Calculated properties

- K$_{2}$TeO$_{3}$ (potassium tellurite) [P$\bar{3}$], -4.5% biaxial strain in the (0001) plane, other dimensions held: HSE06@PBE calculated E$_{g}$^dir 4.927 eV
- ZnSc$_{2}$O$_{4}$ spinel: DFT (PBEsol) lowest zone-center optical phonon frequency (negative if imaginary) 110.2 cm^-1
- WNbO$_{4}$ [Cmmm]: CHGNet 0.3.0 (machine-learned potential) (remark: doubtful: it relaxed to a cell whose proportions differ from the given one's by over 8%; without LO-TO splitting) ω$_{max}$(Γ) 495 cm^-1
- Zr$_{2}$PdPtGeSi [Pmm2]: DFT (PBE) enthalpy of formation -0.90 eV per atom
- In$_{2}$S$_{3}$ (indium sulfide) [R$\bar{3}$m], +1.5% biaxial strain in the (0001) plane: PBE+D3(BJ) (0001) out-of-plane strain -1.349 %
- LuGaAl$_{2}$S$_{6}$ [R3]: PET-MAD-S 1.6 (machine-learned potential) (remark: without LO-TO splitting) ω$_{max}$(Γ) 369 cm^-1
- HfSSe [P3m1], +1.5% biaxial strain in the (0001) plane: PBE+D3(BJ) (0001) out-of-plane strain -0.626 %
- 9R Li [R-3m], -1% uniaxial strain along [0001]: AM05 DOS near E$_{F}$ (about ±0.2 eV) 0.494 states/eV per atom, mean magnitude of the group velocity on the Fermi surface 7.656 10⁵ m/s
- W3Mo5 [C2/m]: DFT-LDA DOS near E$_{F}$ (about ±0.2 eV) 0.533 states/eV per atom
- BPS$_{4}$ (boron thiophosphate) [I222], +3.6% biaxial strain in the (001) plane: rev-vdW-DF2 volume per atom 22.1 Å³/atom; vs experimental value: unstrained BPS4 (I222): volume = 22.15 Å³/atom (diffraction)
- NiCuB [Fdd2]: DFT (PBE) volume per atom 10.0 Å³/atom
- CdMnO$_{2}$ [R$\bar{3}$m], +2.4% biaxial strain in the (0001) plane: DFT (PBE) largest local magnetic moment (spin contribution) 4.319 μB, energy relative to the unstrained structure 8.682 meV atom⁻¹, average in-plane normal stress (+ tensile, − compressive) 4.739 GPa
- In4GaP5 [R3m]: DFT (r2SCAN) hole effective mass (harmonic mean over directions) 0.187 m_e
- Ba$_{2}$TiSnO$_{6}$ [P4/mmm], -2.25% biaxial strain in the (001) plane: hybrid DFT (HSE06) calculated E$_{g}$^dir 4.575 eV
- CeGa$_{2}$Al$_{2}$ [I4/mmm]: SevenNet-0 (machine-learned potential) enthalpy of formation -0.44 eV per atom
- TiSeTe, 2D slab: DFT-LDA DOS near E$_{F}$ (about ±0.2 eV) 0.452 states/eV per atom
- TaWC$_{2}$ [P4/mmm], on the lattice of TaNbC2: DFT-LDA calculated band gap E$_{g}$ 0.00 eV
- ScInN2 [P4/mmm]: DFT (PBE) (remark: without LO-TO splitting) ω$_{max}$(Γ) 492 cm^-1
- Au$_{3}$CuSn$_{4}$ [P2/m], +3% uniaxial strain along [001]: rSCAN calculated band gap E$_{g}$ 0.00 eV
- Mo$_{5}$B$_{2}$Si [I4/mcm], at 5 GPa: WC DOS near E$_{F}$ (about ±0.4 eV) 0.602 states/eV per atom
- CoSn [P63/mmc]: CHGNet 0.3.0 (machine-learned potential) lowest zone-center optical phonon frequency (negative if imaginary) 87.18 cm^-1
- TlBi [P4/mmm]: DFT (PBE) DOS near E$_{F}$ (about ±0.4 eV) 0.538 states/eV per atom
- Hf2CrN3 [P-3m1], +4.5% biaxial strain in the (0001) plane: DFT (PBE) calculated band gap E$_{g}$ 0.00 eV
- InGa$_{4}$AlAs$_{6}$ [P3m1]: MACE-MPA-0 (machine-learned potential) bulk elastic modulus 61 GPa